First-principles data

Compound	Symmetry	Method	Volume [Å³/atom]	experimental value
Be2LiO2F	#36	HSE	7.9	-
Li2AuSb (lithium gold antimonide)	#216	GGA-PBE	18.0	volume = 16.71 Å³/atom (diffraction)
HfMnAs	Pnma	r²SCAN	15.9	-
BaO2H2	#19	GGA-PBE	13.1	BaO2H2 (P21/c): volume = 12.36 Å³/atom (50 K, diffraction)
K2AgIrCl6 (potassium silver iridium chloride)	#164	r2SCAN+rVV10	26.6	-
InCl (indium chloride)	#146	r2SCAN+rVV10	28.2	InCl (P213): volume = 29.56 Å³/atom (diffraction)
NaLaZn2Ge2	P-3m1	r²SCAN	21.5	-
Cr2NiS2Cl4	#2	r²SCAN	21.0	-
NbTe2 (niobium telluride)	#166	r2SCAN+rVV10	27.6	NbTe2 (C2/m): volume = 26.20 Å³/atom (diffraction)
LiMnI3	R3c	r2SCAN+U+rVV10	30.8	-
KAgCl2 (potassium silver chloride)	#166	r2SCAN+rVV10	24.8	-
Ta-Zn-Ga compound TaZnGa	#91	r²SCAN	14.8	-
CuBiOS	#129	r2SCANh	15.9	-
LiBaScSe3 (lithium barium scandium selenide)	#12	vdW-DF3-opt2	24.9	-
LiAlV4O6 (lithium aluminum vanadium oxide)	#10	r2SCAN+U	9.3	-
PdCsPO4	#140	r2SCAN+rVV10	20.8	-